| formula | space group | theory | remark | result | observed |
|---|---|---|---|---|---|
| Cr3Si-type Mo3Sn | - | the RPA on formation and cohesion (on r2SCAN's orbitals) | from white Sn | formation energy by the RPA -0.03 eV per atom | - |
| HfN6Nb3 | #11 | the RPA on formation and cohesion (on r2SCAN's orbitals) | - | formation energy by the RPA -1.07 eV per atom; cohesive energy by the RPA 6.65 eV per atom | - |
| Pb3SnTe4 | #123 | the RPA on formation and cohesion (on r2SCAN's orbitals) | from white Sn | formation energy by the RPA -0.41 eV per atom | - |
| Hf3InN | #63 | the RPA on formation and cohesion (on r2SCAN's orbitals) | from fcc In | formation energy by the RPA -0.85 eV per atom | - |
| Pt3Ge4 | R-3m | the RPA on formation and cohesion (on r2SCAN's orbitals) | - | formation energy by the RPA -0.32 eV per atom; cohesive energy by the RPA 4.92 eV per atom | - |
| Cr2Si6V | #21 | the RPA on formation and cohesion (on r2SCAN's orbitals) | - | formation energy by the RPA -0.30 eV per atom | - |
| AlGa2Pt2 | #164 | the RPA on formation and cohesion (on r2SCAN's orbitals) | - | formation energy by the RPA -0.77 eV per atom; cohesive energy by the RPA 4.74 eV per atom | - |
| B33 NiZr | #63 | the RPA on formation and cohesion (on r2SCAN's orbitals) | from hcp Zr | formation energy by the RPA -0.44 eV per atom | formation enthalpy = -101 kJ/mol (give or take 0.016, by direct synthesis calorimetry) |
| O8SnZr3 | #1 | the RPA on formation and cohesion (on r2SCAN's orbitals) | from hcp Zr and white Sn | formation energy by the RPA -3.22 eV per atom | - |
| AsCuGeTe | #160 | the RPA on formation and cohesion (on r2SCAN's orbitals) | - | formation energy by the RPA -0.03 eV per atom; cohesive energy by the RPA 3.06 eV per atom | - |
| AuZn | #194 | the RPA on formation and cohesion (on r2SCAN's orbitals) | - | formation energy by the RPA -0.13 eV per atom; cohesive energy by the RPA 2.32 eV per atom | AuZn (Pm-3m): formation enthalpy = -46.1 kJ/mol (298 K) |
| BiO2Sc2 | #139 | the RPA on formation and cohesion (on r2SCAN's orbitals) | - | formation energy by the RPA -2.74 eV per atom; cohesive energy by the RPA 5.80 eV per atom | - |
| B1 NY | - | the RPA on formation and cohesion (on r2SCAN's orbitals) | - | formation energy by the RPA -1.92 eV per atom; cohesive energy by the RPA 6.44 eV per atom | formation enthalpy = -71.5 kcal/mol (fcc, 298 K), cohesive energy = 1197 kJ/mol (heats of formation) |
| LiZnN | F-43m | the RPA on formation and cohesion (on r2SCAN's orbitals) | - | formation energy by the RPA -0.39 eV per atom; cohesive energy by the RPA 2.83 eV per atom | formation enthalpy = -137 kJ/mol, or -0.475 eV/atom (powder, high-temperature oxide melt drop solution calorimetry) |
| VMo2C2 | R-3m | the RPA on formation and cohesion (on r2SCAN's orbitals) | - | formation energy by the RPA -0.25 eV per atom | - |
| Rh5Ti3 | #55 | the RPA on formation and cohesion (on r2SCAN's orbitals) | from hcp Ti | formation energy by the RPA -0.78 eV per atom | - |
| BaCu8P4 | #87 | the RPA on formation and cohesion (on r2SCAN's orbitals) | - | formation energy by the RPA -0.32 eV per atom; cohesive energy by the RPA 3.49 eV per atom | - |
| NNi2 | #123 | the RPA on formation and cohesion (on r2SCAN's orbitals) | - | formation energy by the RPA 0.20 eV per atom; cohesive energy by the RPA 4.23 eV per atom | - |
| HgTe | F-43m | the RPA on formation and cohesion (on r2SCAN's orbitals) | - | formation energy by the RPA -0.17 eV per atom; cohesive energy by the RPA 1.47 eV per atom | formation enthalpy = -7.6 kcal/mol, or -0.165 eV/atom (298 K), cohesive energy = 1.65 eV per atom |
| BaPd2Zn3 | #191 | the RPA on formation and cohesion (on r2SCAN's orbitals) | - | formation energy by the RPA -0.50 eV per atom; cohesive energy by the RPA 2.55 eV per atom | - |
| palladosilicide (Pd2Si) | - | the RPA on formation and cohesion (on r2SCAN's orbitals) | - | formation energy by the RPA -0.68 eV per atom; cohesive energy by the RPA 4.55 eV per atom | formation enthalpy = -0.828 eV/atom (298 K) |
| NTi6 | #162 | the RPA on formation and cohesion (on r2SCAN's orbitals) | from hcp Ti | formation energy by the RPA -0.55 eV per atom | - |
| NZr4 | #64 | the RPA on formation and cohesion (on r2SCAN's orbitals) | from hcp Zr | formation energy by the RPA -0.78 eV per atom | - |
| NaSn3Te4 | #65 | the RPA on formation and cohesion (on r2SCAN's orbitals) | from white Sn | formation energy by the RPA -0.43 eV per atom | - |